Calculated properties

Formula & Space group & System & lab value & Method & Result \\
\hline
W$_{2}$SrO$_{6}$ & C2/m & (001) biaxial strain, ε = -1% & - & DFT (r2SCAN) & theoretical bandgap energy 1.63 eV \\
GaHf$_{2}$Sb$_{3}$ & P$\bar{4}$m2 & at a pressure of 6 GPa & - & DFT (PBEsol) & density of states within about 0.2 eV of the Fermi energy 0.340 states/eV per atom \\
TiV2N & P4/nmm & - & - & hybrid DFT (HSE06) & formation energy per atom -0.99 eV per atom \\
ordered Sc$_{3}$Al$_{0.5}$Ga$_{0.5}$N & Fm$\bar{3}$m & - & - & hybrid DFT (HSE06) & longitudinal wave velocity of the polycrystalline aggregate 7.995 km/s; transverse acoustic velocity v$_{T}$ in polycrystalline form 5.001 km/s; θ$_{D}$^el 640.0 K \\
AlB2-type ZrB2 & P6/mmm & -2.4% uniaxial strain along [1-100], other dimensions held & - & AM05 & density of states within about 0.2 eV of the Fermi energy 0.096 states/eV per atom \\
hexagonal lithium phosphide & P6$_{3}$/mmc & - & volume 14.63 Å³/atom (167 K, diffraction) & PET-OMAD-S (machine-learned potential) & volume 14.3 Å³/atom \\
GaYTe$_{2}$ & Amm2 & - & - & hybrid DFT (HSE06) & formation energy per atom -1.14 eV per atom \\
RaLi$_{2}$SiSe$_{4}$ & I$\bar{4}$2m & - & - & hybrid DFT (HSE06) & theoretical direct band gap 2.999 eV; directional harmonic mean hole mass ⟨1/m$_{h}$*⟩⁻¹ 0.785 m₀ \\